r2SCAN run on Ti3Ta2Cu5 in P3m1 finished: ΔE_f = 0.19 eV/atom
PET-OMat-S (machine-learned potential) run on NbMo in Cmmm, -1.5% biaxial strain in the (100) plane finished: E_strained − E_unstrained = 8.526 meV atom⁻¹, direction-averaged in-plane stress σ_ip (positive for tension) = -5.490 GPa
AM05 run on Zr4V4W3Re in C2/m, -2% uniaxial strain along [100] finished: average volume per atom = 16.9 Å³ per atom
HSE06 run on ordered Cd0.6Hg0.4S0.4Te0.6 in Cm, -3% biaxial strain in the (001) plane (remark: doubtful: it includes the strain energy of another functional's geometry) finished: E_strained − E_unstrained = 26.18 meV atom⁻¹
PW91 run on SrTiO3 in Amm2 finished: theoretical E_g = 1.95 eV; vs observed: SrTiO3 (cubic perovskite, Pm-3m): band gap 3.3 eV (indirect, approximate)
PBE run on ordered W0.25Mo0.75 in R-3m, -2.4% uniaxial strain along [1-100] finished: average volume per atom = 15.8 Å³ per atom
PBEsol run on Ge3Si3N8 in Pm, -3% uniaxial strain along [001], other dimensions held (remark: doubtful) finished: E_strained − E_unstrained = 11.10 meV atom⁻¹
CHGNet 0.3.0+D3(BJ) (machine-learned potential) run on ordered Sn0.75Ge0.25O2 in C2/m, +3% biaxial strain in the (001) plane, other dimensions held finished: E_strained − E_unstrained = 22.47 meV atom⁻¹, direction-averaged in-plane stress σ_ip (positive for tension) = 9.803 GPa
PBEsol run on Mg5HgS6 in P3m1 finished: effective mass of electrons = 0.23 mₑ
PET-OMAD-S (machine-learned potential) run on ordered Ta0.5Nb0.5P in Imm2 (remark: without LO-TO splitting) finished: ω_max(Γ) = 378 cm^-1
PBEsol run on δ-VN finished: C44 = 134.8 GPa, ν (Hill average) = 0.282, speed of sound (longitudinal, polycrystalline) = 9.578 km/s, isotropic aggregate V_S = 5.274 km/s, Debye temperature (elastic) = 857.4 K; vs observed: Debye temperature 420 K (calorimetric); VN (Fm-3m): Poisson's ratio 0.256 (film, VRH average of measured elastic constants); VN (cubic, Fm-3m): C44 138 GPa (epitaxial single-crystal film on MgO(001), 1.2 um thick, SAW velocity directional variation)
PBE+D3(BJ) run on 1T-HfSe2 in P-3m1 finished: lowest zone-center optical phonon frequency (negative if imaginary) = 100.1 cm^-1